Computed values

According to DFT (PBEsol), tetragonal Sc$_2$Hf$_2$CuAg$_3$ in I4mm has an average volume per atom of 18.5 A^3/atom.
According to MACE-MPA-0 (machine-learned potential), tetragonal HfTiO$_4$ in I4$_1$md has an average volume per atom of 11.7 A^3/atom.
At the rigid-ion Morse (force field) level, TiSnO4 in P21/c shows an average volume per atom of 10.5 A^3/atom.
According to PET-MAD-S 1.6 (machine-learned potential), wurtzite ZnSe in P6$_3$mc has an average volume per atom of 22.8 A^3/atom. When it is measured, the volume is 22.39 Å³/atom (diffraction).
At the DFT (PBEsol) level, orthorhombic In$_2$AlGaP$_2$As$_2$ in Fmm2 shows an average volume per atom of 24.0 A^3/atom.
According to rigid-ion Morse (force field), hexagonal SiGeO$_4$ in P6$_3$ (remark: doubtful) has an average volume per atom of 18.9 A^3/atom.
According to rigid-ion Morse (force field), orthorhombic CaSnO$_3$ has an average volume per atom of 12.3 A^3/atom. When it is measured, the volume is 12.42 Å³/atom (diffraction).
According to PET-OMAD-S (machine-learned potential), monoclinic MgPb$_4$SnSe$_6$ in P2/m has an average volume per atom of 26.7 A^3/atom.
According to DFT (PBEsol), tetragonal ScBSe$_3$ in I-4m2 has an average volume per atom of 19.9 A^3/atom.
At the rVV10 level, rhombohedral Cd$_2$AsPSe$_6$ in R3 shows an average volume per atom of 26.0 A^3/atom.
At the PET-OMat-S (machine-learned potential) level, orthorhombic SrCaSn in Pnma shows an average volume per atom of 35.3 A^3/atom. Experimentally, SrCaSn (Pnma) has a volume of 35.12 Å³/atom (diffraction).
According to PET-OMAD-S (machine-learned potential), TiNb2Al9 in C2/m has an average volume per atom of 15.6 A^3/atom.
According to DFT (PBEsol), MgGeO3 in C2/m has an average volume per atom of 10.1 A^3/atom. Experimentally, MgGeO3 (C2/c) has a volume of 10.88 Å³/atom (293 K, diffraction).
According to DFT (PBE), chalcopyrite ZnGeP$_2$ has an average volume per atom of 20.5 A^3/atom. Measurements on ZnGeP2 (I-42d) find a volume of 20.05 Å³/atom (diffraction).
According to DFT (PBEsol), Sc2GeSiO7 in Cm has an average volume per atom of 11.9 A^3/atom.
At the PET-MAD-S 1.6 (machine-learned potential) level, orthorhombic Ga$_4$AlSb$_5$ in Imm2 shows an average volume per atom of 29.0 A^3/atom.
According to DFT (PBE), rhombohedral Ca$_2$N in R-3m has an average volume per atom of 23.7 A^3/atom. Experimentally, it has a volume of 24.02 Å³/atom (298 K, diffraction).
According to SevenNet-0 (machine-learned potential), face-centered cubic Pd has an average volume per atom of 15.5 A^3/atom. Measurements on it find a volume of 14.75 Å³/atom (diffraction).
At the PET-OMAD-S (machine-learned potential) level, triclinic Mg$_3$ZnSi$_4$N$_8$ in P1 shows an average volume per atom of 10.6 A^3/atom.
According to DFT (PBE), Ba5Sr3Zn4S12 in Pm has an average volume per atom of 26.2 A^3/atom.
At the DFT-LDA level, vacancy-ordered double perovskite Rb$_2$SnBr$_6$ in Fm-3m shows an average volume per atom of 30.6 A^3/atom.
At the SevenNet-0 (machine-learned potential) level, tetragonal LaNi$_2$SiGe in I4mm shows an average volume per atom of 16.9 A^3/atom.
According to PBE+D3(BJ), trigonal Hf$_2$TeSe$_3$ in P-3m1 has an average volume per atom of 25.5 A^3/atom.
At the MACE-MPA-0 (machine-learned potential) level, tetragonal B$_2$PN in P4/mmm shows an average volume per atom of 8.6 A^3/atom.